DFT results

At the PBEsol level, the Zn-Cu compound Zn5Cu4 in No. 139 (external pressure of 4 GPa) shows a calculated band gap E_g of 0.00 eV.
At the PET-OMAD-S (machine-learned potential) level, Pd4TeSe7 in No. 156 shows an aggregate shear-wave velocity V_S of 1.676 km s⁻¹ and an elastic-constant Debye temperature T_D of 208.1 K.
According to LDA (VWN), magnesium zirconium nitride (Mg2ZrN2) in No. 164 (-1% uniaxial deformation along [0001]) has a DOS within ~0.2 eV of E_F of 0.247 states/eV per atom.
At the WC level, BaPbSe2 in P4/mmm (remark: doubtful) shows a direction-averaged hole mass m_h (harmonic mean) of 0.185 m0.
At the PBEsol level, cinnabar-type mercury selenide in No. 154 shows an incompressibility of 31 GPa. Measurements on HgSe (zincblende, F-43m) find a bulk modulus of 50 GPa.
According to r2SCAN, Sc4SnC2Se in No. 187 has an intrinsic resistivity at 300 K of 50.2 μΩ cm.
At the PBEsol level, Rb2SnTeO6 in R3 shows an electron effective mass of 0.45 m0.
According to PET-OMAD-S (machine-learned potential), the Ni-Cu compound NiCu2 in No. 139 (-0.8% uniaxial deformation along [110]) has a lowest optical phonon frequency at Γ (imaginary shown as negative) of 153.3 cm⁻¹.
At the r2SCAN level, Al4NP3 in No. 38 (external pressure of 12 GPa) shows a calculated band gap E_g of 0.00 eV.
At the PBEsol level, Hf3TiCN3 in Amm2 shows a volume per atom of 11.2 Å^3/atom.
At the rev-vdW-DF2 level, Sr6SiGeO2 in No. 44 (external pressure of 2 GPa) (remark: doubtful: the cell isn't fully relaxed) shows a volume per atom of 25.0 Å^3/atom.
At the r2SCAN+SOC level, gallium aluminum nitride (Ga5AlN6) in No. 156 shows a volume per atom of 11.2 Å^3/atom.
At the SevenNet-l3i5 (machine-learned potential) level, hafnium zinc tin carbide (Hf4ZnSnC2) in No. 187 shows a volume per atom of 17.0 Å^3/atom.
According to r2SCAN+rVV10, Zr2S3Te in No. 156 (under biaxial strain of -1% in the (0001) plane) has a volume per atom of 24.4 Å^3/atom.
At the PBEsol level, silver zinc tin sulfide in No. 7 (under biaxial strain of +0.75% in the (001) plane) (remark: without LO-TO splitting) shows a highest optical phonon frequency at Γ of 340 cm⁻¹.
At the PBEsol level, double perovskite strontium aluminum niobate shows a Poisson's ratio (Voigt–Reuss–Hill average) of 0.242, a longitudinal acoustic velocity (polycrystalline average) of 7.724 km s⁻¹, an aggregate shear-wave velocity V_S of 4.508 km s⁻¹ and an elastic-constant Debye temperature T_D of 655.3 K.
According to rigid-ion Morse (force field), SnGeO4 in No. 119 (under biaxial strain of +1% in the (001) plane) has a volume per atom of 11.8 Å^3/atom.
According to rVV10, hafnium telluride (Hf3Te2) in No. 139 has a lowest optical phonon frequency at Γ (imaginary shown as negative) of 57.59 cm⁻¹.
According to r2SCAN, titanium aluminum boride (Ti3AlB) in No. 221 has a lowest optical phonon frequency at Γ (imaginary shown as negative) of 208.1 cm⁻¹.
According to N12, CdSnPAs in No. 24 has a VRH shear modulus G of 29.10 GPa, an E_Hill of 75.06 GPa, a Poisson's ratio (Voigt–Reuss–Hill average) of 0.290, a longitudinal acoustic velocity (polycrystalline average) of 4.300 km s⁻¹, an aggregate shear-wave velocity V_S of 2.340 km s⁻¹ and an elastic-constant Debye temperature T_D of 261.2 K.
At the PBEsol level, Lu2AlInO6 in P21/c (remark: without LO-TO splitting) shows a highest optical phonon frequency at Γ of 652 cm⁻¹.
At the r2SCAN level, strontium orthovanadate in No. 166 shows a volume per atom of 14.1 Å^3/atom. As measured, it has a volume of 14.10 Å³/atom (diffraction).
At the WC level, MgRhNiIn in F-43m shows an E_form of -0.33 eV per atom.
According to HSE06, Mg2Cd3STe4 in No. 160 has a calculated direct band gap of 1.764 eV.